{"formula": "Pt2 Rh1 Zn3 (110)", "sg": "No. 123", "case": "10.7 Å film", "xc": "BEEF-vdW", "calculated band gap Eg [eV]": 0.00}
{"formula": "Al1 Ni4 (001)", "sg": "No. 87", "case": "7.1 Å film", "xc": "HSE06 hybrid DFT", "calculated band gap Eg [eV]": 0.00}
{"formula": "Mo2Ru3Ni", "sg": "P-6m2", "case": "(11-20) surface, 4.1 Å film", "xc": "DFT-LDA", "calculated band gap Eg [eV]": 0.00}
{"formula": "Hf2 Si2 Ta1", "case": "(100)-oriented film, about 14 Å thick (on the ordered crystal's own axes), with Nb for the outermost Hf", "xc": "HSE06 hybrid DFT", "calculated band gap Eg [eV]": 0.00}
{"formula": "V2Ru2Ga", "sg": "Cmcm", "case": "(001) surface, 8.3 Å film", "xc": "HISS", "calculated band gap Eg [eV]": 0.00}
{"formula": "Ca2CrN3", "sg": "P-1", "case": "(100) surface, 4.7 Å film", "xc": "DFT (PBEsol)", "calculated band gap Eg [eV]": 0.63}
{"formula": "YFe2BSi", "sg": "I4mm", "case": "(100) surface, 7.4 Å film", "xc": "HSE06 hybrid DFT", "calculated band gap Eg [eV]": 0.00}
{"formula": "TiCoNiCu", "case": "(110) film, about 8 Å thick, with Al for the outermost Cu", "xc": "HSE06 hybrid DFT", "calculated band gap Eg [eV]": 0.00}
{"formula": "Be1 Cd1 O2 (110)", "sg": "No. 122", "case": "4.9 Å film", "xc": "HSE06 hybrid DFT", "calculated band gap Eg [eV]": 3.29}
{"formula": "Mn5 Nb4 Ta1 (101)", "sg": "No. 123", "case": "11.9 Å film", "xc": "HSE06 hybrid DFT", "calculated band gap Eg [eV]": 0.00}
{"formula": "Cr1 Ru3", "sg": "No. 44", "xc": "r2SCAN+rVV10", "calculated band gap Eg [eV]": 0.00}
{"formula": "B4 C1 O4 (110)", "sg": "No. 82", "case": "8.1 Å film", "xc": "HISS", "calculated band gap Eg [eV]": 6.53}
{"formula": "Sc6As2SeS", "sg": "Pm", "xc": "HSE06 hybrid DFT", "calculated band gap Eg [eV]": 0.00}
{"formula": "Bi2 Sr6 Zn1 (101̄0)", "sg": "No. 189", "case": "22.9 Å film", "xc": "HSE12", "calculated band gap Eg [eV]": 0.00}
{"formula": "O7 Sr2 Ta2", "sg": "No. 12", "xc": "HSE12s+SOC", "calculated band gap Eg [eV]": 6.40, "experimental value": "O7 Sr2 Ta2 (Cmcm): band gap = 4.6 eV"}
{"formula": "ScRhAu2", "sg": "I4/mmm", "case": "(100) surface, 3.9 Å film", "xc": "PBEsol+DMFT", "calculated band gap Eg [eV]": 0.00}
{"formula": "Fe1 Hf2 Li1 O6", "sg": "No. 146", "xc": "TASK", "calculated band gap Eg [eV]": 2.55}
{"formula": "Nb5Ru6Pt", "sg": "Immm", "xc": "HSE06 hybrid DFT", "calculated band gap Eg [eV]": 0.00}
{"formula": "Bi2 Cd1 K2 Sr1", "sg": "No. 115", "xc": "r2SCAN meta-GGA", "calculated band gap Eg [eV]": 0.46}
{"formula": "La4Cu2O", "sg": "I4/mmm", "case": "(100) surface, 9.8 Å film", "xc": "HISS", "calculated band gap Eg [eV]": 0.00}
{"formula": "Ga1 Ge1 Ir2 La1 (100)", "sg": "No. 129", "case": "8.4 Å film", "xc": "HISS", "calculated band gap Eg [eV]": 0.00}
{"formula": "K1 Sc1 Se1 Te1 (112̄0)", "sg": "No. 160", "case": "6.1 Å film", "xc": "HSE03", "calculated band gap Eg [eV]": 1.70}
{"formula": "Zr (110)", "sg": "No. 225", "case": "11.0 Å film", "xc": "DFT (PBEsol)", "calculated band gap Eg [eV]": 0.00, "experimental value": "bulk Zr (phase not stated): band gap = 0 eV (a metal, no gap)"}
{"formula": "V4Ni2P3", "case": "(010) film, about 10 Å thick ({10-10} on the underlying hexagonal axes), with Ta for the outermost V", "xc": "HSEsol", "calculated band gap Eg [eV]": 0.00}
{"formula": "N8 Ti1 V3 Zr2", "sg": "No. 8", "xc": "HSE06 hybrid DFT", "calculated band gap Eg [eV]": 0.00}
{"formula": "Ag1 In3 Ir2 Y3", "sg": "No. 189", "xc": "DFT (PBEsol)", "calculated band gap Eg [eV]": 0.00}
{"formula": "La1 Mg1 Rh1 Si2", "sg": "No. 119", "xc": "HISS", "calculated band gap Eg [eV]": 0.00}
{"formula": "ThNiSi", "sg": "I41md", "case": "(110) surface, 4.3 Å film", "xc": "HSE06 hybrid DFT", "calculated band gap Eg [eV]": 0.18}
{"formula": "Co4 Cu1 Ti5 (110)", "sg": "No. 123", "case": "6.2 Å film", "xc": "DFT (PBEsol)", "calculated band gap Eg [eV]": 0.00}
{"formula": "Cr5 V4 (110)", "sg": "No. 139", "case": "12.2 Å film", "xc": "HSEsol", "calculated band gap Eg [eV]": 0.00}
{"formula": "C1 Hf2 N3 Nb2 (110)", "sg": "No. 10", "case": "10.7 Å film", "xc": "HSE06 hybrid DFT", "calculated band gap Eg [eV]": 0.00}
{"formula": "Al3 Co1 Rh1 Ru1", "sg": "No. 156", "xc": "HSE06 hybrid DFT", "calculated band gap Eg [eV]": 0.00}